Computed values

VNbSe₅ (Pmn2₁) by r²SCAN → formation energy -0.56 eV per atom
alpha′-FeCo by GGA-PBE → lattice parameter a 2.845 Å, crystal density 8.279 g/cc, mean nearest-neighbour distance 2.464 Å [experiment: a = 2.86 Å (wairauite), density 8.2 g/cm³ (wairauite)]
TaOTe (Cmmm) by HSE → calculated bandgap energy 0.00 eV
Ti₂RuBiO₆ (R3), at p = 5 GPa by WC → D(E) averaged from about 0.2 eV below to about 0.2 eV above E_F 0.312 states/eV per atom
Li6TaNbO16 (C2) by LDA → m_e* 0.90 mₑ
10H-SiC (P3m1), at p = 5 GPa by GGA-PBEsol → calculated lowest direct bandgap 3.008 eV [experiment: SiC (3C, F-43m) at ambient pressure: smallest direct gap 5.8 eV (X5v-X1c critical point transition, assigned with band calculation, reflectivity)]
ordered Ta₀.₈₇₅Nb₀.₁₂₅C (C2/m), biaxial ε_∥ = -1%, (001) plane by r2SCAN+D3(BJ) → D(E) averaged from about 0.4 eV below to about 0.4 eV above E_F 0.302 states/eV per atom
h-ScN by GGA-PBEsol → average volume per atom 13.1 Å^3/atom [experiment: ScN (Fm-3m): volume 10.94 Å³/atom (diffraction)]
YLaO₃ (P3m1), at p = 7.5 GPa by GW (G0W0@PBE) → calculated bandgap energy 5.88 eV
Au₂Sr (P6/mmm), biaxial ε_∥ = -1.5%, (0001) plane by PET-OMAD-S (machine-learned potential) → minimum optical phonon frequency ω_min at the Γ point (imaginary modes negative) 57.82 1/cm
ordered Cd₀.₅Zn₀.₅S₀.₅Se₀.₅ (Pmm2), under uniaxial strain of +0.8% in the [001] direction by PBEsol+SOC → calculated bandgap energy 0.68 eV [experiment: Cd0.5Zn0.5S0.5Se0.5 (wurtzite, P63mc): band gap 2.43 eV (film, 300 K, optical transmission)]
rhombohedral Sb2Se3 (R-3m) by PBE+D3(BJ) → average volume per atom 26.3 Å^3/atom [experiment: Sb2Se3 (Pnma): volume 27.09 Å³/atom (diffraction)]
BiScO3 (P4mm), at 12 GPa by MACE-MPA-0 (machine-learned potential) (remark: without LO-TO splitting) → ω_max(Γ) 660 1/cm
Ba2TiSnO6 (Fm-3m), -1.2% biaxial strain in the (001) plane by r2SCANh → calculated lowest direct bandgap 4.467 eV
ordered ZnS₀.₈Te₀.₂ (R3m) by GGA-PBEsol → formation energy -0.69 eV per atom
W3MoS8 (P-6m2) by PBE+D3(BJ) → lattice parameter a 3.153 Å, cell length c 24.26 Å, crystal density 7.188 g/cc, mean nearest-neighbour distance 2.405 Å, shortest bond length from W to its first coordination sphere 2.407 Å, maximum first-shell W–neighbour separation r_max 2.407 Å
MoTe₂, atomically thin sheet by MACE-MPA-0 (machine-learned potential) → minimum optical phonon frequency ω_min at the Γ point (imaginary modes negative) 110.2 1/cm
Mo4S3Se3Te2 (Pm), -1% biaxial strain in the (001) plane by PBE+D3(BJ) → average volume per atom 19.5 Å^3/atom
ZrCl₃ (P6₃/mcm) by r2SCAN+D3(BJ) → average volume per atom 26.2 Å^3/atom [experiment: ZrCl3 (C2/m): volume 40.84 Å³/atom (diffraction)]
AgMo (Cmmm), under uniaxial strain of +2% in the [001] direction by GGA-PBEsol → D(E) averaged from about 0.2 eV below to about 0.2 eV above E_F 0.677 states/eV per atom, average band velocity magnitude at E_F 5.570 10⁵ m/s, strain energy 2.484 meV/atom, stress along the uniaxial loading direction (positive for tension) 1.946 GPa
AlLi (P-6m2), on the lattice of AlZn by GGA-PBE → calculated bandgap energy 0.00 eV [experiment: unstrained AlLi (NaTl type, Fd-3m): band gap 0 eV (metallic, no gap)]
ordered Cr₄Ge₀.₅Si₆.₅ (Cm) by GGA-PBE → lattice parameter a 21.86 Å, b 3.173 Å, cell length c 8.178 Å, lattice angle β of the conventional cell 92.10 degrees
ordered W₀.₅Mo₀.₅SeTe (P-6m2) by HSE06@PBE → calculated bandgap energy 1.05 eV
MoCr₂O₉ (Cmmm), at p = 5 GPa by GGA-PBE (remark: doubtful) → lattice parameter a 6.949 Å, b 12.49 Å, cell length c 3.675 Å, crystal density 3.582 g/cc, mean nearest-neighbour distance 1.806 Å, Cr-site bond length averaged over the 6 nearest neighbours 1.806 Å
Ag₂BaGeS₄ (I-42m), biaxial ε_∥ = +2%, (001) plane by GGA-PBEsol → average volume per atom 23.2 Å^3/atom [experiment: unstrained Ag2BaGeS4 (I-42m): volume 23.36 Å³/atom (diffraction)]
MnTiLa₂O₆ (Fm-3m) by LDA (remark: without LO-TO splitting) → ω_max(Γ) 782 1/cm
InZnGe (F-43m) by GGA-PBEsol → calculated bandgap energy 0.00 eV
VTaLi₂O₆ (R3), keeping the Li₂TaNbO₆ lattice by HSE06+D3(BJ) → calculated lowest direct bandgap 3.986 eV
Ta₂ZrC₃ (C2/c) by r²SCAN → D(E) averaged from about 0.4 eV below to about 0.4 eV above E_F 0.273 states/eV per atom
CuF₂, atomically thin sheet by rSCAN → calculated bandgap energy 1.59 eV
tetragonal WO₃ (P4/nmm), biaxial ε_∥ = -2%, (001) plane by GGA-PBEsol → out-of-plane strain normal to (001) 2.039 %
Al₃B₅N₈ (P3m1), at p = 1 GPa by r2SCAN+D3(BJ) → average volume per atom 9.8 Å^3/atom